Formula	Space group	System	Theory	Remark	Result	experimental value
La-Co-Pd compound LaCo3Pd2	Cmmm, #65	under uniaxial strain of -3% in the [010] direction	MACE-MPA-0 (machine-learned potential)	without LO-TO splitting	highest-frequency Γ mode without LO–TO splitting 235 cm-1	-
SnGe6Si	P3m1	-	r2SCAN	-	lowest Γ-point phonon frequency excluding acoustic modes (imaginary reported as negative) 45.70 cm-1	-
magnesium cadmium mercury telluride MgCdHgTe3	Cm, #8	-	PBEsol	doubtful	εs 13.3	-
Ba-Sr-Mg-Ag compound BaSr2MgAg2	I4mm, #107	-	PET-MAD-S 1.6 (machine-learned potential)	-	average volume per atom 33.1 Å3/atom	-
Hf-Zr-Ni compound HfZr2Ni	P4/mmm, #123	-	r2SCAN	-	E_form -0.17 eV/atom	-
Ge2S2SeTe	P3m1, #156	-	vdW-DF3-opt1	-	near-Fermi-level density of states (DOS, window half-width ≈ 0.2 eV) 0.399 states/eV per atom	-
W3Mo	P4/nmm	on the lattice of Ta3Mo	PBEsol	doubtful	near-Fermi-level density of states (DOS, window half-width ≈ 0.2 eV) 0.489 states/eV per atom	-
Cd2OTe	P3m1, #156	P = 1 GPa	r2SCAN	-	lowest Γ-point phonon frequency excluding acoustic modes (imaginary reported as negative) 22.39 cm-1	-
InBrCl2	P1, #1	-	r2SCAN+D4	-	mixing enthalpy with respect to C2/m InCl3 and C2/m InBr3 2.507 meV/atom	-
zinc nickel oxide ZnNiO2	Pmmm, #47	-	DD-r2SCANH	-	highest spin magnetic moment among all atomic sites 1.662 μ_B	-
ordered Sr0.5Ca0.5Mg	C2/m, #12	-	HISS+SOC	-	near-Fermi-level density of states (DOS, window half-width ≈ 0.4 eV) 0.706 states/eV per atom	-
magnesium aluminum telluride MgAl2Te4	P4/nbm, #125	-	LDA	doubtful: it includes the strain energy of another functional's geometry	E_form -0.40 eV/atom	-
rhombohedral BiBa2SbO6	-	(0001) in-plane biaxial strain of +2%	PET-OMAD-S (machine-learned potential)	-	average volume per atom 16.0 Å3/atom	unstrained BiBa2SbO6 (R-3): volume 15.66 Å³/atom (diffraction)
Nb-Os-Sn compound Nb2Os3Sn2	R3m, #160	-	PBEsol	-	E_form -0.08 eV/atom	-
MgNaBN2	I-4m2, #119	-	OFR2	-	electron effective mass m* 0.44 m₀	-
lanthanum ruthenium copper boride LaRuCuB2	I-4m2, #119	-	PET-OMat-S (machine-learned potential)	-	elastic modulus C44 65.14 GPa; VRH Poisson's ratio 0.256; longitudinal acoustic velocity (polycrystalline average) 5.427 km s⁻¹; polycrystalline transverse sound velocity 3.107 km s⁻¹; elastic Debye temperature θD 420.1 K	-
Sc2GeSb	R-3m, #166	using the Sc2SnSb cell parameters	PBEsol	-	lowest Γ-point phonon frequency excluding acoustic modes (imaginary reported as negative) 101.8 cm-1	-
Ta5Fe	P4/mmm	+2.4% biaxial strain in the (100) plane, other dimensions held	mBEEF	-	near-Fermi-level density of states (DOS, window half-width ≈ 0.2 eV) 0.956 states/eV per atom; spin polarisation in the vicinity of the Fermi level 6.48 %; highest spin magnetic moment among all atomic sites 1.789 μ_B	-
Cu2GeCl6	R-3, #148	using the Cu2SnCl6 cell parameters	HSE06+D3	-	calculated energy gap 2.06 eV	-
Cd4RbP2As	R-3m, #166	biaxially strained by +1.5% in the (0001) plane, cell otherwise fixed	r2SCANh	-	calculated energy gap 0.63 eV	-
titanium tantalum niobium nitride TiTaNb2N4	P4mm, #99	using the HfTaNb2N4 cell parameters	r2SCAN+SOC	-	near-Fermi-level density of states (DOS, window half-width ≈ 0.2 eV) 0.457 states/eV per atom	-
KHS (potassium hydrosulfide)	P2_1/m, #11	biaxially strained by +2.4% in the (001) plane, cell otherwise fixed	r2SCAN	-	calculated energy gap 3.75 eV	-
Cd2Zn2SeS3	P1, #1	-	GLLB-SC	-	directionally averaged hole effective mass (harmonic mean) 0.471 m₀	-
Cd2Si2PAs3	C2	-	r2SCAN+SOC	-	calculated energy gap 1.35 eV	-